monoclinic CaBi₂O₄ (C2/m, no. 12)
functional: r²SCAN
mean atomic volume: 17.3 Å^3/atom

Cu2MgGeSe4 (I-42m)
functional: r²SCAN
net spin moment: 0.00 Bohr magnetons per atom

monoclinic In₄Si₂O₈(OH)F₃ (Pc, no. 7)
functional: HSE06
theoretical minimum direct energy gap: 4.54 eV

monoclinic CuVO₃ (C2/c, no. 15)
functional: r²SCAN
net spin moment: 0.00 Bohr magnetons per atom

cubic Ca₆SiO₈ (Fm3̄m, no. 225)
functional: HSE06
theoretical minimum direct energy gap: 4.52 eV

cubic ZrFe₄Al (F4̄3m, no. 216)
functional: r²SCAN
net spin moment: 1.25 Bohr magnetons per atom

rhombohedral Sc₈C₅ (R3̄m, no. 166)
functional: r²SCAN+rVV10
remark: the magnetic order is undecided
net spin moment: 0.15 Bohr magnetons per atom

tetragonal NaSrHg (I4/mmm, no. 139)
functional: r²SCAN+rVV10
mean atomic volume: 32.3 Å^3/atom

orthorhombic Sc₅VRu₆(0 0 1) slab (Cmmm, no. 65)
functional: r²SCAN
surface energy per unit area: 2.19 J m⁻²

Cu2ZnSiTe2Se2 (C2), Al on Si's site
functional: the study of a defect (r²SCAN, against HSE06's band edges)
mid-gap defect formation energy in the most favourable chemical-potential limit: 0.09 eV

tetragonal Nb₅Se₂ (I4/mmm, no. 139)
functional: r²SCAN+rVV10
bulk modulus B_0: 86 GPa

stannite Cu₂HgSnTe₄(2 1 3) slab
functional: r²SCAN+rVV10
surface energy per unit area: 0.48 J m⁻²

cubic Ni (Fm3̄m, no. 225)
functional: r²SCAN
maximum local magnetic moment: 0.82 Bohr magnetons
saturation magnetisation μ_0M_s: 0.83 T
unsigned degree of spin polarisation at E_F: 76 %
energy of the lowest non-ferromagnetic order relative to the ferromagnetic state: 92 meV per magnetic atom
experimental value: ordered moment 0.62 μB (for Ni, neutron scattering), saturation magnetisation 0.616 T (fcc, 293 K)

monoclinic RbAuSeS₂ (C2/c, no. 15)
functional: r²SCAN
ρ: 4.83 g/cm3
formation energy with respect to competing phases: 24 meV per atom
energy of cohesion: 3.05 eV per atom

monoclinic SrGaTaO₅ (C2/c, no. 15)
functional: HSE06
theoretical band gap E_g: 5.27 eV

Li2BaGa3 (Cmcm), (110) surface
functional: RPBE
DFT (RPBE) adsorption energy for N*: -0.36 eV

tetragonal NiAl₂(1 0 2) slab (I4/mmm, no. 139), nonmagnetic calculation
functional: r²SCAN
surface energy per unit area: 1.78 J m⁻²

cubic SrBrCl (F4̄3m, no. 216)
functional: r²SCAN
ρ: 3.60 g/cm3
formation energy with respect to competing phases: 44 meV per atom
energy of cohesion: 4.09 eV per atom

rhombohedral Zr₅C₃Sb₂ (R3̄m, no. 166)
functional: r²SCAN
net spin moment: 0.00 Bohr magnetons per atom

cubic TlPaO₃ (Pm3̄m, no. 221)
functional: a search for hops corrected in HSE06 (with a learned potential, which alone relaxed some or all structures)
lowest barrier to long-range interstitial Cu migration with the HSE06 hybrid functional: 1.044 eV

monoclinic Ca₂(O₂)F₂ (C2/m, no. 12)
functional: PBEsol ΔSCF, scaled to measurement
predicted lowest Ce³⁺ 4f → 5d excitation energy: 3.21 eV

rhombohedral SiAs₂Se₄ (R3̄m, no. 166)
functional: rev-vdW-DF2
mean atomic volume: 22.2 Å^3/atom

tetragonal Ti₅MnSb₂ (I4/mcm, no. 140)
functional: r²SCAN
shear modulus: 64 GPa
Young's modulus: 160 GPa

monoclinic InIrO₄ (P2/c, no. 13)
functional: r²SCAN
maximum local magnetic moment: 0.70 Bohr magnetons
saturation magnetisation μ_0M_s: 0.00 T
unsigned degree of spin polarisation at E_F: 0.00 %
energy of the lowest non-ferromagnetic order relative to the ferromagnetic state: -17 meV per magnetic atom

rhombohedral GaSiSe (R3̄m, no. 166)
functional: r²SCAN+D4
bulk modulus B_0: 39 GPa

tetragonal TaMoN(0 0 1) slab (P4/nmm, no. 129), slab: large
functional: RPBE
DFT (RPBE) adsorption energy for F*: -1.576 eV

tetragonal Ra₂VO₄ (I4/mmm, no. 139)
functional: r²SCAN+U
bulk modulus B_0: 85 GPa

PtZnSn (F-43m)
functional: r²SCAN
shear modulus: 26 GPa
Young's modulus: 72 GPa

monoclinic Y₁₅VO₁₆(O₂)₈(1 2 0) slab (Cm, no. 8)
functional: r²SCAN
surface energy per unit area: 0.96 J m⁻²

triclinic CuZn₃Ni₃₆O₄₀ (P1̄, no. 2)
functional: r²SCANh
ρ: 6.90 g/cm3
formation energy with respect to competing phases: 15 meV per atom

tetragonal Sc₃TaRu₄(1 0 4) slab (I4/mmm, no. 139)
functional: r²SCAN
surface energy per unit area: 2.52 J m⁻²

monoclinic Ba₂AuZn₃ (Cm, no. 8)
functional: r²SCAN
theoretical band gap E_g: 0.00 eV